Relaxed structures from a DFT study of K on In's site in InN (P63mc)

They can include metastable forms and reference structures, such as a clean host or a free molecule. Learned potentials proposed many of the starting structures, and made any amorphous part.

A periodic cell (In35KN36, charge -1, net moment 1 μB), relaxed in HSE06:
72
Lattice="10.6423 0 0 5.3212 9.2165 0 0 0 11.4437" pbc="T T T"
K 10.497 1.968 0.041
In 7.022 2.089 0.013
In 14.189 8.106 0.012
N 10.653 8.195 2.144
N 3.562 2.052 2.151
N 7.106 2.052 2.167
N 5.335 5.125 2.152
N 8.881 5.127 2.16
N 12.431 5.125 2.152
N 7.109 8.195 2.16
N 14.202 8.195 2.167
N 10.641 2.045 2.637
In 5.319 1.02 2.841
In 3.557 4.097 2.835
In 7.113 4.11 2.844
In 5.345 7.173 2.845
In 8.879 7.171 2.842
In 12.415 7.163 2.84
In 1.8 1.021 2.886
In 8.854 1.012 2.929
In 10.656 4.117 2.886
N 5.33 1.022 5.004
N 3.572 4.108 5.006
N 7.107 4.111 5.008
N 5.342 7.168 5.009
N 8.889 7.178 5.008
N 12.422 7.174 5.003
N 1.837 1.006 5.064
N 8.836 1.003 5.105
N 10.66 4.156 5.064
In 10.67 2.062 5.585
In 3.575 2.063 5.717
In 7.075 2.07 5.7
In 5.338 5.128 5.714
In 8.878 5.14 5.717
In 12.444 5.134 5.716
In 7.118 8.189 5.718
In 10.656 8.198 5.714
In 14.199 8.161 5.7
N 10.649 2.05 7.825
N 3.573 2.067 7.866
N 7.068 2.065 7.856
N 5.333 5.123 7.883
N 8.855 5.129 7.865
N 12.449 5.127 7.865
N 7.1 8.172 7.867
N 10.65 8.192 7.884
N 14.194 8.155 7.856
In 8.866 1.019 8.398
In 10.651 4.106 8.549
In 1.788 1.023 8.55
In 5.317 1.026 8.582
In 3.558 4.099 8.578
In 7.107 4.099 8.571
In 5.333 7.172 8.57
In 8.87 7.165 8.586
In 12.419 7.157 8.583
N 8.515 0.818 10.553
N 1.975 0.921 10.634
N 10.654 4.33 10.631
N 5.331 1.025 10.743
N 3.575 4.109 10.747
N 7.114 4.106 10.746
N 5.341 7.178 10.745
N 8.877 7.173 10.741
N 12.425 7.171 10.744
In 3.534 2.043 11.413
In 5.341 5.131 11.428
In 8.908 5.144 11.422
In 12.407 5.106 11.413
In 7.135 8.215 11.422
In 10.645 8.191 11.412

A periodic cell (In35KN36, charge +3, net moment 1 μB), relaxed in HSE06 with forces of up to 0.52 eV/Å left:
72
Lattice="10.6423 0 0 5.3212 9.2165 0 0 0 11.4437" pbc="T T T"
In 10.693 8.192 0.026
K 11.477 2.051 0.078
In 3.924 2.239 0.147
In 7.002 2.183 0.101
In 7.152 7.793 0.171
In 14.253 7.85 0.232
N 5.33 5.107 2.145
N 8.872 5.134 2.14
N 12.436 5.137 2.136
N 3.551 2.038 2.194
N 7.121 2.039 2.199
N 7.119 8.182 2.229
N 10.665 8.187 2.168
N 14.209 8.16 2.295
N 10.691 2.031 2.594
In 10.655 4.126 2.847
In 5.349 0.982 2.89
In 8.9 1.015 2.925
In 3.537 4.137 2.882
In 7.122 4.127 2.868
In 5.35 7.12 2.939
In 8.934 7.141 2.9
In 12.394 7.142 2.918
In 1.816 0.986 3.012
N 5.333 1.012 5.018
N 3.571 4.131 5.029
N 7.11 4.145 5.01
N 10.672 4.211 5.011
N 8.919 7.173 5.039
N 8.846 1.023 5.143
N 5.356 7.152 5.062
N 12.422 7.177 5.051
N 1.854 1.002 5.2
In 10.666 2.144 5.457
In 7.051 2.11 5.638
In 3.641 2.109 5.693
In 8.892 5.133 5.73
In 12.438 5.146 5.749
In 7.141 8.113 5.709
In 14.207 8.146 5.677
In 5.344 5.12 5.755
In 10.67 8.199 5.753
N 10.671 2.165 7.732
N 7.039 2.111 7.809
N 3.589 2.084 7.901
N 5.33 5.146 7.919
N 8.862 5.152 7.88
N 12.457 5.171 7.899
N 7.115 8.178 7.909
N 10.668 8.211 7.918
N 14.225 8.214 7.859
In 1.768 1.052 7.963
In 8.882 1.105 7.968
In 5.348 1.034 8.551
In 3.552 4.131 8.564
In 7.114 4.123 8.556
In 10.658 4.168 8.561
In 5.326 7.194 8.565
In 8.904 7.177 8.579
In 12.46 7.211 8.574
N 8.692 1.308 10.346
N 5.374 1.021 10.739
N 3.53 4.103 10.75
N 7.127 4.121 10.734
N 10.681 4.253 10.662
N 8.922 7.206 10.745
N 12.485 7.249 10.749
N 9.562 0.658 10.768
N 5.366 7.116 10.754
In 5.352 5.082 11.433
In 8.955 5.077 11.429
In 12.379 5.186 11.42

A periodic cell (In35KN36, charge -2), relaxed in HSE06 with forces of up to 0.17 eV/Å left:
72
Lattice="10.6423 0 0 5.3212 9.2165 0 0 0 11.4437" pbc="T T T"
K 10.656 2.055 0.234
N 3.545 2.045 2.137
N 7.101 2.046 2.138
N 8.873 5.114 2.142
N 12.417 5.115 2.138
N 7.095 8.196 2.142
N 10.644 8.189 2.144
N 14.194 8.193 2.138
N 5.324 5.119 2.159
In 5.323 1.026 2.82
In 3.542 4.089 2.826
In 7.104 4.089 2.829
In 5.323 7.177 2.829
In 8.866 7.163 2.821
In 12.422 7.163 2.821
In 1.824 0.995 2.925
In 8.822 0.994 2.92
N 10.643 2.046 2.916
In 10.646 4.151 2.923
N 5.328 1.023 4.989
N 3.56 4.101 4.996
N 7.1 4.098 4.999
N 5.328 7.169 5
N 8.877 7.171 4.99
N 12.421 7.172 4.99
N 1.868 0.98 5.087
N 8.791 0.978 5.084
N 10.652 4.197 5.085
In 10.65 2.051 5.476
In 3.584 2.059 5.726
In 7.076 2.056 5.727
In 5.33 5.125 5.698
In 8.859 5.142 5.726
In 12.445 5.143 5.726
In 7.111 8.171 5.727
In 10.649 8.195 5.693
In 14.188 8.171 5.727
N 10.642 2.045 7.74
N 3.576 2.065 7.87
N 7.069 2.061 7.871
N 5.324 5.119 7.867
N 8.843 5.13 7.87
N 12.447 5.131 7.87
N 7.094 8.16 7.871
N 10.642 8.189 7.865
N 14.192 8.16 7.871
In 1.759 1.033 8.521
In 8.884 1.03 8.525
In 10.645 4.074 8.524
In 5.32 1.019 8.592
In 3.554 4.097 8.577
In 7.094 4.095 8.576
In 5.322 7.164 8.576
In 8.87 7.165 8.595
In 12.414 7.165 8.592
N 1.983 0.913 10.598
N 8.694 0.922 10.609
N 10.653 4.335 10.599
N 5.331 1.026 10.748
N 3.567 4.105 10.747
N 7.097 4.101 10.745
N 5.328 7.164 10.745
N 8.874 7.169 10.749
N 12.426 7.172 10.748
In 3.546 2.029 11.386
In 7.116 2.027 11.387
In 5.333 5.125 11.43
In 8.902 5.123 11.391
In 12.402 5.126 11.387
In 7.117 8.218 11.39
In 10.649 8.193 11.404
In 14.183 8.219 11.388

A periodic cell (In35KN36, charge +2, net moment 2 μB), relaxed in HSE06 with forces of up to 0.30 eV/Å left:
72
Lattice="10.6423 0 0 5.3212 9.2165 0 0 0 11.4437" pbc="T T T"
In 3.449 2.04 0.034
In 5.319 5.029 0.023
In 10.65 8.208 0.021
In 6.769 2.198 0.13
In 14.248 7.91 0.1
In 7.07 8.039 0.092
K 10.127 2.341 0.457
N 8.885 5.147 2.131
N 12.446 5.154 2.135
N 7.133 2.039 2.194
N 3.553 2.054 2.192
N 5.347 5.099 2.175
N 7.09 8.217 2.202
N 10.656 8.205 2.17
N 14.224 8.213 2.192
In 5.312 1.01 2.888
In 3.545 4.117 2.865
In 7.143 4.132 2.885
In 5.343 7.138 2.895
In 8.893 7.178 2.872
In 12.412 7.174 2.87
In 1.81 1.028 2.972
N 10.632 2.093 2.951
In 10.673 4.235 2.955
In 8.838 0.981 3.052
N 5.335 1.029 5.026
N 3.565 4.13 5.021
N 7.119 4.123 5.032
N 5.343 7.148 5.03
N 8.894 7.193 5.016
N 12.423 7.193 5.014
N 10.664 4.281 5.084
N 1.862 1.005 5.167
N 8.811 0.996 5.231
In 10.67 2.159 5.391
In 3.613 2.102 5.698
In 7.036 2.103 5.716
In 5.338 5.113 5.733
In 14.204 8.114 5.712
In 7.118 8.151 5.697
In 10.659 8.203 5.725
In 8.868 5.174 5.757
In 12.461 5.171 5.757
N 10.651 2.202 7.645
N 3.578 2.079 7.888
N 7.077 2.068 7.915
N 5.333 5.094 7.899
N 8.834 5.178 7.899
N 12.469 5.174 7.9
N 7.079 8.188 7.874
N 10.655 8.213 7.895
N 14.227 8.171 7.889
In 8.929 1.067 7.992
In 1.731 1.083 8.069
In 10.651 4.179 8.528
In 5.316 1.025 8.578
In 3.545 4.112 8.596
In 7.117 4.11 8.581
In 5.34 7.126 8.567
In 8.869 7.214 8.57
In 12.429 7.203 8.585
N 0.559 0.469 10.178
N 10.041 0.517 10.218
N 10.635 4.396 10.611
N 8.846 7.291 10.735
N 5.261 1.033 10.754
N 3.53 4.063 10.767
N 7.154 4.075 10.761
N 5.356 7.015 10.763
N 12.446 7.258 10.751
In 12.387 5.141 11.407
In 8.903 5.231 11.4

A periodic cell (In35KN36, charge +4), relaxed in HSE06 with forces of up to 0.72 eV/Å left:
72
Lattice="10.6423 0 0 5.3212 9.2165 0 0 0 11.4437" pbc="T T T"
In 5.317 5.034 0.014
In 8.832 5.21 0.015
In 10.638 8.214 0.034
In 3.808 2.184 0.128
In 6.944 2.184 0.123
In 7.036 7.941 0.103
In 14.247 7.976 0.109
K 11.113 2.526 0.433
N 12.391 5.127 2.127
N 3.501 2.019 2.184
N 7.103 2.028 2.194
N 5.299 5.073 2.16
N 8.843 5.138 2.152
N 7.06 8.198 2.193
N 10.63 8.191 2.169
N 14.195 8.195 2.196
In 5.309 0.984 2.903
N 10.641 2.091 2.893
In 3.5 4.112 2.888
In 7.095 4.114 2.895
In 5.305 7.117 2.899
In 8.868 7.177 2.879
In 12.388 7.171 2.881
In 1.785 0.971 3.034
In 8.85 0.998 2.977
In 10.61 4.228 2.997
N 5.313 1.024 5.03
N 3.534 4.107 5.026
N 7.087 4.111 5.032
N 5.314 7.131 5.029
N 8.87 7.187 5.015
N 12.402 7.187 5.017
N 10.635 4.256 5.123
N 1.834 0.986 5.212
N 8.795 0.991 5.17
In 10.629 2.131 5.391
In 3.6 2.087 5.716
In 7.037 2.083 5.701
In 5.31 5.1 5.729
In 8.824 5.172 5.741
In 12.444 5.173 5.742
In 7.087 8.112 5.707
In 14.184 8.131 5.693
In 10.634 8.194 5.722
N 10.627 2.165 7.665
N 3.55 2.055 7.92
N 7.065 2.063 7.905
N 5.306 5.079 7.896
N 8.818 5.174 7.897
N 12.445 5.175 7.9
N 7.057 8.16 7.89
N 10.63 8.206 7.892
N 14.211 8.171 7.881
In 1.711 1.043 8.016
In 8.899 1.053 8.039
In 10.63 4.16 8.378
In 5.307 7.112 8.55
In 5.315 1.018 8.553
In 3.521 4.098 8.559
In 7.096 4.102 8.554
In 8.855 7.207 8.57
In 12.413 7.217 8.551
N 0.5 0.536 10.296
N 9.977 0.577 10.33
N 10.652 4.561 10.537
N 5.362 1.034 10.744
N 3.481 4.067 10.748
N 7.145 4.077 10.738
N 5.314 7.009 10.742
N 8.847 7.263 10.746
N 12.444 7.309 10.727
In 12.475 5.29 11.435

A periodic cell (In35KN36, charge +4), relaxed in DD-RSH-CAM with forces of up to 0.28 eV/Å left:
72
Lattice="10.6423 0 0 5.3212 9.2165 0 0 0 11.4437" pbc="T T T"
In 10.678 8.2 0.026
In 3.908 2.243 0.118
In 6.949 2.245 0.145
In 7.159 7.802 0.179
In 14.192 7.734 0.253
K 11.461 2.121 0.409
N 5.322 5.111 2.122
N 8.868 5.142 2.131
N 12.421 5.131 2.107
N 3.526 2.035 2.173
N 7.131 2.045 2.221
N 7.114 8.196 2.235
N 10.655 8.192 2.162
N 14.204 8.181 2.281
In 5.333 0.985 2.878
N 10.689 2.041 2.898
In 3.527 4.142 2.866
In 7.118 4.154 2.871
In 10.64 4.186 2.903
In 5.351 7.12 2.925
In 8.927 7.146 2.902
In 12.374 7.137 2.906
In 8.868 1.005 3.002
In 1.86 0.958 3.095
N 5.321 1.014 5
N 3.564 4.139 5.014
N 7.104 4.157 5.011
N 10.66 4.258 5.041
N 5.358 7.142 5.041
N 8.911 7.176 5.036
N 12.4 7.167 5.03
N 8.818 1.004 5.247
N 1.875 0.992 5.276
In 10.68 2.166 5.353
In 6.999 2.136 5.635
In 3.655 2.126 5.705
In 7.135 8.092 5.725
In 14.195 8.074 5.656
In 10.659 8.202 5.745
In 5.333 5.121 5.756
In 8.88 5.149 5.752
In 12.436 5.147 5.76
In 8.886 1.069 7.66
N 10.66 2.168 7.677
N 7.06 2.102 7.833
N 14.22 8.181 7.839
In 1.766 1.066 7.883
N 3.606 2.086 7.904
N 5.334 5.139 7.926
N 8.863 5.16 7.897
N 12.449 5.161 7.909
N 7.11 8.18 7.911
N 10.662 8.217 7.91
In 7.124 4.12 8.546
In 10.652 4.141 8.545
In 5.33 7.192 8.548
In 12.446 7.207 8.548
In 5.358 1.034 8.555
In 3.549 4.126 8.56
In 8.897 7.189 8.576
N 9.895 0.814 10.291
N 8.861 1.075 10.492
N 3.539 4.122 10.745
N 7.144 4.128 10.728
N 10.666 4.16 10.664
N 8.92 7.204 10.744
N 12.447 7.23 10.728
N 5.409 1.035 10.751
N 5.348 7.181 10.754
In 5.356 5.104 11.407
In 8.973 5.087 11.417
In 12.35 5.154 11.382

A periodic cell (In35KN36, charge +3, net moment 1 μB), relaxed in DD-RSH-CAM with forces of up to 0.15 eV/Å left:
72
Lattice="10.6423 0 0 5.3212 9.2165 0 0 0 11.4437" pbc="T T T"
In 5.315 5.045 0.01
In 10.641 8.209 0.026
In 3.847 2.201 0.121
In 6.981 2.204 0.112
In 7.043 7.925 0.108
In 14.228 7.964 0.115
K 11.301 2.359 0.484
N 12.393 5.134 2.11
N 8.834 5.153 2.134
N 3.501 2.021 2.182
N 7.11 2.038 2.192
N 5.296 5.082 2.163
N 7.057 8.205 2.203
N 10.631 8.197 2.167
N 14.191 8.197 2.206
In 5.316 0.992 2.892
N 10.651 2.082 2.943
In 3.489 4.123 2.876
In 7.101 4.13 2.884
In 10.604 4.228 2.948
In 5.303 7.123 2.902
In 8.87 7.172 2.872
In 12.384 7.16 2.874
In 8.851 1.001 2.983
In 1.802 0.964 3.072
N 5.314 1.029 5.022
N 3.53 4.117 5.021
N 7.088 4.123 5.028
N 5.313 7.14 5.031
N 8.872 7.189 5.013
N 12.398 7.184 5.015
N 10.632 4.274 5.074
N 1.838 0.992 5.246
N 8.789 0.995 5.178
In 10.624 2.158 5.384
In 3.611 2.1 5.72
In 7.033 2.096 5.696
In 5.307 5.106 5.728
In 7.093 8.106 5.715
In 14.175 8.13 5.693
In 10.634 8.198 5.719
In 8.841 5.169 5.753
In 12.423 5.165 5.756
N 10.62 2.205 7.634
N 3.552 2.061 7.922
N 7.059 2.076 7.895
N 5.302 5.093 7.894
N 8.818 5.181 7.896
N 12.438 5.174 7.902
N 7.057 8.172 7.891
N 10.629 8.213 7.89
N 14.204 8.18 7.87
In 1.693 1.064 7.982
In 8.906 1.072 8.015
In 10.623 4.174 8.529
In 5.32 1.023 8.556
In 3.516 4.109 8.566
In 7.096 4.117 8.555
In 5.303 7.129 8.55
In 8.856 7.209 8.579
In 12.411 7.214 8.555
N 0.4 0.532 10.252
N 9.895 0.59 10.303
N 10.644 4.352 10.622
N 5.395 1.037 10.748
N 7.135 4.102 10.735
N 5.309 7.025 10.746
N 8.844 7.277 10.748
N 12.441 7.302 10.726
N 3.488 4.081 10.752
In 8.919 5.163 11.411
In 12.368 5.24 11.38

A periodic cell (In35KN36, charge +2), relaxed in DD-RSH-CAM with forces of up to 1.31 eV/Å left:
72
Lattice="10.6423 0 0 5.3212 9.2165 0 0 0 11.4437" pbc="T T T"
In 5.329 5.047 0.035
In 14.301 8.038 0.027
In 7.009 8.082 0.039
In 10.649 8.202 0.022
In 3.671 2.192 0.114
In 6.823 2.194 0.118
K 10.129 2.379 0.412
N 8.871 5.139 2.124
N 12.441 5.149 2.135
N 3.531 2.031 2.191
N 7.122 2.022 2.18
N 5.334 5.067 2.186
N 7.076 8.203 2.17
N 10.649 8.2 2.173
N 14.228 8.199 2.158
In 5.319 0.993 2.92
N 10.627 2.098 2.908
In 3.523 4.118 2.898
In 7.142 4.111 2.895
In 10.662 4.232 2.95
In 5.331 7.13 2.883
In 8.871 7.177 2.859
In 12.428 7.181 2.855
In 1.774 0.997 2.963
In 8.848 0.963 3.013
N 3.553 4.099 5.042
N 7.12 4.089 5.041
N 5.335 7.136 5.025
N 8.88 7.191 5.007
N 12.428 7.194 5.005
N 1.847 0.994 5.127
N 5.331 1.035 5.056
N 10.657 4.269 5.077
N 8.814 0.982 5.162
In 10.652 2.14 5.396
In 3.575 2.066 5.737
In 5.338 5.097 5.718
In 8.862 5.17 5.747
In 12.449 5.173 5.747
In 14.204 8.137 5.725
In 7.105 8.157 5.705
In 10.654 8.188 5.717
In 7.079 2.063 5.753
N 10.637 2.216 7.616
N 3.537 2.047 7.936
N 5.331 5.061 7.883
N 8.825 5.18 7.893
N 12.463 5.178 7.891
N 7.068 8.18 7.871
N 10.648 8.202 7.89
N 14.227 8.16 7.89
N 7.107 2.032 7.956
In 1.663 1.073 8.203
In 8.986 1.053 8.206
In 10.646 4.183 8.514
In 5.312 1.015 8.558
In 3.534 4.104 8.56
In 7.12 4.096 8.567
In 5.336 7.1 8.552
In 8.858 7.214 8.568
In 12.429 7.204 8.584
N 0.65 0.517 10.234
N 10.06 0.474 10.218
N 10.639 4.454 10.599
N 5.265 1.038 10.75
N 3.505 4.093 10.744
N 5.35 6.973 10.73
N 8.829 7.328 10.737
N 7.159 4.073 10.753
N 12.466 7.304 10.752
In 12.384 5.205 11.411
In 8.891 5.265 11.395

A periodic cell (In35KN36, charge +1, net moment 3 μB), relaxed in DD-RSH-CAM:
72
Lattice="10.6423 0 0 5.3212 9.2165 0 0 0 11.4437" pbc="T T T"
In 3.644 2.086 0.016
K 10.767 2.118 0.014
In 8.796 5.159 0.002
In 12.499 5.187 0.017
In 7.094 8.107 0
N 7.085 2.046 2.149
N 5.316 5.114 2.145
N 10.637 8.186 2.144
N 14.187 8.181 2.15
N 3.543 2.048 2.167
N 8.86 5.111 2.159
N 12.417 5.111 2.167
N 7.086 8.184 2.158
N 10.646 2.047 2.576
In 5.325 1.012 2.845
In 7.079 4.085 2.849
In 5.307 7.156 2.848
In 8.872 7.167 2.845
In 12.41 7.174 2.845
In 1.859 0.965 2.929
In 8.779 0.97 2.898
In 3.554 4.097 2.863
In 10.636 4.193 2.932
N 5.33 1.019 5.004
N 8.861 1.018 5.048
N 3.559 4.102 5.016
N 7.092 4.098 5.008
N 5.322 7.163 5.007
N 8.878 7.173 5.003
N 12.418 7.177 5.004
N 1.794 1.015 5.074
N 10.646 4.116 5.077
In 10.638 2.044 5.706
In 3.581 2.062 5.704
In 7.087 2.058 5.712
In 5.328 5.124 5.715
In 8.844 5.136 5.705
In 12.446 5.142 5.706
In 7.096 8.162 5.703
In 10.649 8.195 5.708
In 14.195 8.179 5.712
N 10.638 2.039 7.897
N 3.567 2.055 7.858
N 7.082 2.054 7.861
N 5.319 5.115 7.883
N 8.843 5.125 7.861
N 12.434 5.128 7.861
N 7.09 8.16 7.859
N 10.639 8.187 7.875
N 14.191 8.173 7.861
In 1.797 1.004 8.441
In 10.64 4.117 8.44
In 5.327 1.019 8.563
In 8.834 1.001 8.569
In 3.547 4.093 8.556
In 7.087 4.086 8.564
In 5.312 7.162 8.563
In 8.869 7.164 8.56
In 12.417 7.172 8.564
N 2.104 0.845 10.595
N 10.655 4.469 10.595
N 8.726 0.941 10.674
N 5.317 1.013 10.729
N 3.549 4.096 10.736
N 7.087 4.085 10.74
N 5.31 7.164 10.739
N 8.874 7.168 10.73
N 12.406 7.169 10.729
In 7.103 2.024 11.414
In 5.324 5.121 11.423
In 10.646 8.193 11.417
In 14.174 8.21 11.414

A periodic cell (In35KN36, net moment 2 μB), relaxed in DD-RSH-CAM with forces of up to 0.14 eV/Å left:
72
Lattice="10.6423 0 0 5.3212 9.2165 0 0 0 11.4437" pbc="T T T"
In 7.03 2.079 0.038
In 8.804 5.184 0.042
In 12.506 5.161 0.028
In 14.203 8.118 0.021
N 3.556 2.041 2.163
N 7.1 2.044 2.186
N 5.328 5.115 2.153
N 8.875 5.115 2.188
N 12.422 5.113 2.176
N 7.103 8.187 2.164
N 10.649 8.186 2.152
N 14.196 8.188 2.172
N 10.638 2.049 2.451
In 3.56 4.082 2.849
In 5.336 7.164 2.848
In 1.771 1.025 2.874
In 5.318 1.012 2.854
In 8.879 1.021 2.907
In 7.095 4.094 2.864
In 10.649 4.086 2.913
In 8.875 7.177 2.855
In 12.414 7.169 2.855
N 5.33 1.017 5.014
N 3.569 4.1 5.011
N 7.098 4.102 5.022
N 5.334 7.161 5.012
N 8.885 7.177 5.015
N 12.42 7.175 5.014
N 1.814 1.01 5.06
N 8.852 1.008 5.088
N 10.655 4.13 5.094
In 10.663 2.042 5.648
In 3.57 2.054 5.705
In 7.082 2.056 5.702
In 5.33 5.124 5.718
In 8.861 5.141 5.701
In 12.451 5.136 5.699
In 7.107 8.184 5.706
In 10.651 8.195 5.717
In 14.201 8.169 5.699
N 10.656 2.035 7.884
N 3.574 2.06 7.857
N 7.074 2.057 7.862
N 5.327 5.115 7.891
N 8.849 5.131 7.864
N 12.45 5.129 7.862
N 7.096 8.162 7.859
N 10.648 8.187 7.889
N 14.197 8.155 7.862
In 8.852 1.004 8.424
In 10.65 4.113 8.409
In 1.82 0.997 8.544
In 5.317 1.022 8.577
In 3.557 4.086 8.571
In 7.1 4.091 8.565
In 5.333 7.163 8.571
In 8.866 7.171 8.58
In 12.421 7.164 8.572
N 8.548 0.84 10.584
N 1.992 0.911 10.637
N 10.649 4.498 10.575
N 5.349 1.018 10.741
N 3.57 4.086 10.748
N 7.113 4.093 10.745
N 5.344 7.166 10.747
N 8.891 7.162 10.742
N 12.425 7.168 10.742
K 10.56 2.116 11.334
In 3.558 2.022 11.434
In 5.336 5.121 11.433
In 7.126 8.213 11.433
In 10.648 8.195 11.427

A periodic cell (In35KN36, charge -1, net moment 1 μB), relaxed in DD-RSH-CAM with forces of up to 0.16 eV/Å left:
72
Lattice="10.6423 0 0 5.3212 9.2165 0 0 0 11.4437" pbc="T T T"
K 10.524 1.974 0.151
N 3.556 2.05 2.14
N 8.879 5.123 2.149
N 12.426 5.122 2.141
N 7.105 8.196 2.149
N 10.652 8.195 2.149
N 7.106 2.053 2.154
N 5.332 5.124 2.158
N 14.201 8.197 2.153
In 5.32 1.026 2.836
N 10.641 2.045 2.817
In 3.55 4.095 2.831
In 7.113 4.107 2.844
In 5.341 7.176 2.843
In 8.874 7.169 2.835
In 12.419 7.162 2.836
In 1.821 1.006 2.907
In 8.83 1 2.939
In 10.652 4.143 2.905
N 5.33 1.025 5
N 3.566 4.106 5
N 7.106 4.108 5.009
N 5.338 7.171 5.008
N 8.883 7.175 5
N 12.422 7.173 5
N 1.861 0.992 5.075
N 8.811 0.99 5.103
N 10.659 4.185 5.073
In 10.666 2.06 5.488
In 3.58 2.065 5.722
In 7.072 2.067 5.713
In 5.333 5.127 5.703
In 8.872 5.144 5.723
In 12.446 5.138 5.722
In 7.118 8.181 5.724
In 10.651 8.197 5.7
In 14.195 8.162 5.713
N 10.656 2.052 7.769
N 3.576 2.068 7.871
N 7.072 2.063 7.87
N 5.331 5.122 7.874
N 8.854 5.13 7.871
N 12.449 5.129 7.871
N 7.1 8.169 7.872
N 10.647 8.192 7.873
N 14.194 8.16 7.869
In 8.889 1.032 8.391
In 1.778 1.03 8.532
In 10.652 4.091 8.535
In 5.317 1.022 8.578
In 3.56 4.1 8.577
In 7.103 4.103 8.567
In 5.333 7.167 8.568
In 8.872 7.166 8.587
In 12.415 7.16 8.578
N 8.549 0.837 10.552
N 1.953 0.93 10.624
N 10.651 4.293 10.627
N 5.338 1.024 10.741
N 3.576 4.109 10.748
N 7.112 4.113 10.742
N 5.345 7.173 10.743
N 8.885 7.175 10.744
N 12.426 7.175 10.741
In 3.532 2.037 11.397
In 7.027 2.094 11.441
In 5.34 5.13 11.434
In 8.914 5.14 11.407
In 12.4 5.106 11.398
In 14.194 8.105 11.44
In 7.137 8.219 11.407
In 10.649 8.193 11.417

A periodic cell (In35KN36, charge +3, net moment 1 μB), relaxed in DD-RSH-CAM with forces of up to 0.45 eV/Å left:
72
Lattice="10.6423 0 0 5.3212 9.2165 0 0 0 11.4437" pbc="T T T"
In 10.694 8.193 0.023
In 3.911 2.232 0.135
In 7.005 2.179 0.089
K 11.442 2.059 0.167
In 7.155 7.798 0.167
In 14.251 7.854 0.226
N 5.33 5.106 2.143
N 8.873 5.133 2.135
N 12.436 5.136 2.129
N 3.548 2.035 2.189
N 7.125 2.038 2.191
N 7.119 8.184 2.229
N 10.665 8.185 2.166
N 14.211 8.161 2.291
N 10.695 2.035 2.712
In 5.351 0.983 2.882
In 8.888 1.008 2.94
In 3.536 4.135 2.878
In 7.123 4.126 2.864
In 10.656 4.146 2.862
In 5.35 7.12 2.938
In 8.934 7.14 2.897
In 12.396 7.142 2.913
In 1.836 0.976 3.036
N 5.333 1.011 5.009
N 3.57 4.133 5.025
N 7.11 4.146 5.007
N 10.672 4.228 5.019
N 8.919 7.171 5.036
N 12.421 7.176 5.046
N 5.356 7.151 5.06
N 1.864 0.997 5.226
N 8.835 1.017 5.159
In 10.664 2.146 5.409
In 7.044 2.112 5.638
In 3.649 2.112 5.695
In 8.891 5.136 5.735
In 7.143 8.105 5.713
In 14.205 8.139 5.678
In 10.671 8.199 5.747
In 5.343 5.12 5.753
In 12.44 5.148 5.753
N 10.667 2.172 7.697
N 7.037 2.111 7.807
In 1.763 1.058 7.933
In 8.886 1.106 7.945
N 3.592 2.085 7.899
N 5.33 5.145 7.917
N 8.863 5.152 7.885
N 12.457 5.171 7.903
N 7.115 8.178 7.909
N 10.668 8.21 7.914
N 14.227 8.211 7.857
In 5.348 1.033 8.548
In 3.553 4.129 8.563
In 7.114 4.122 8.555
In 10.659 4.158 8.555
In 5.328 7.194 8.565
In 8.903 7.179 8.579
In 12.46 7.213 8.572
N 8.699 1.307 10.327
N 5.375 1.02 10.736
N 3.533 4.105 10.748
N 7.129 4.122 10.734
N 10.683 4.235 10.661
N 8.926 7.202 10.745
N 12.483 7.246 10.746
N 9.56 0.675 10.772
N 5.366 7.121 10.755
In 5.353 5.084 11.43
In 8.959 5.076 11.421
In 12.38 5.182 11.41

A periodic cell (In35KN36, charge -2), relaxed in DD-RSH-CAM with forces of up to 0.15 eV/Å left:
72
Lattice="10.6423 0 0 5.3212 9.2165 0 0 0 11.4437" pbc="T T T"
K 10.656 2.055 0.233
N 3.544 2.044 2.137
N 7.101 2.045 2.138
N 8.873 5.113 2.142
N 12.417 5.114 2.137
N 7.095 8.196 2.142
N 10.644 8.189 2.144
N 14.194 8.193 2.138
N 5.324 5.119 2.159
In 5.323 1.026 2.82
In 3.542 4.089 2.826
In 7.104 4.089 2.829
In 5.323 7.176 2.829
In 8.865 7.163 2.821
In 12.422 7.163 2.821
In 1.824 0.995 2.926
In 8.822 0.994 2.921
N 10.643 2.046 2.916
In 10.646 4.152 2.924
N 5.328 1.023 4.99
N 3.56 4.101 4.996
N 7.1 4.099 5
N 5.328 7.17 5
N 8.877 7.171 4.99
N 12.421 7.172 4.991
N 1.868 0.98 5.088
N 8.792 0.979 5.084
N 10.653 4.197 5.085
In 10.65 2.051 5.473
In 3.584 2.059 5.726
In 7.076 2.056 5.727
In 5.33 5.125 5.698
In 8.859 5.143 5.726
In 12.445 5.144 5.726
In 7.111 8.171 5.727
In 10.649 8.195 5.692
In 14.188 8.171 5.727
N 10.642 2.045 7.738
N 3.576 2.065 7.87
N 7.07 2.061 7.872
N 5.324 5.119 7.867
N 8.844 5.13 7.87
N 12.446 5.13 7.87
N 7.094 8.16 7.872
N 10.642 8.189 7.865
N 14.191 8.16 7.872
In 1.759 1.033 8.52
In 8.884 1.03 8.524
In 10.645 4.074 8.523
In 5.32 1.019 8.592
In 3.554 4.097 8.577
In 7.093 4.095 8.575
In 5.322 7.163 8.576
In 8.87 7.165 8.594
In 12.414 7.165 8.592
N 1.978 0.917 10.601
N 8.7 0.925 10.611
N 10.653 4.329 10.602
N 5.332 1.026 10.749
N 3.567 4.105 10.747
N 7.097 4.101 10.746
N 5.328 7.165 10.746
N 8.874 7.169 10.75
N 12.426 7.172 10.748
In 3.547 2.028 11.385
In 7.116 2.026 11.387
In 5.333 5.125 11.429
In 8.902 5.124 11.39
In 12.402 5.127 11.387
In 7.117 8.217 11.389
In 10.649 8.193 11.404
In 14.183 8.219 11.387
